Computed values

Pd3Pt3Cu4 (#13), 2/2 superlattice / HISS / volume 13.9 Å³/atom
ordered Zr0.5Ti0.5MnCoGa (#115), 2/2 superlattice / PBEsol / volume 12.9 Å³/atom
TlInSb4 (#191), 1/1 superlattice / TPSS / density of states within about 0.4 eV of the Fermi level 0.465 states/eV per atom
Hf2NiCu3Ga2 (P3m1) / r2SCAN / density 10.59 g/cm³ / mean distance to the nearest neighbour 2.516 Å / lattice constant a 4.128 Å / lattice constant c 7.923 Å / mean distance from Ga to its 6 nearest neighbours 2.486 Å
BaMg2Co (#63) / LDA (VWN) / magnetic moment 0.00 μB/atom
B1 PbSe / SevenNet-0 (machine-learned potential) / volume 30.1 Å³/atom [observed: volume = 28.67 Å³/atom (298 K, diffraction)]
Ni6MnBi (#225), 1/1 superlattice / r2SCAN / magnetic moment 0.77 μB/atom
ZnCoPd6 (#187), 1/1 superlattice / SevenNet-l3i5 (machine-learned potential) / shear modulus (Hill average) 38.25 GPa / Young's modulus (Hill average) 106.8 GPa / highest zone-centre vibration of the computed cell 219.8 cm⁻¹ / Poisson's ratio (Hill average) 0.396 / longitudinal speed of sound in a polycrystal 4.552 km/s / transverse speed of sound in a polycrystal 1.888 km/s
Nb2V2CrMoAl2 (#6), 1/1 superlattice / SevenNet-0 (machine-learned potential) / bulk modulus 179 GPa
FrCsPtH2 (#107), 3/3 superlattice / HSE06 / formation energy -0.33 eV/atom
NbMo5 (C2/m) / HSE06 / volume 15.8 Å³/atom
VMoNi4 (Pmmn), 2 + 2 superlattice / mBEEF / density of states within about 0.4 eV of the Fermi level 0.731 states/eV per atom
In4Sb (#164) / MACE-MPA-0 (machine-learned potential) / formation energy 0.04 eV/atom
CsRbAgCuTe2 (#187), 2/2 superlattice / TPSSh / calculated band gap 1.17 eV
Mg2CoRhGa3 (Cm), 1 + 1 superlattice / PET-OMat-S (machine-learned potential) / elastic Debye temperature 322.5 K
CsKRbAu3As2 (#166), 2/2 superlattice / PBEsol (remark: doubtful) / hole mass (harmonic mean over directions) 0.522 m_e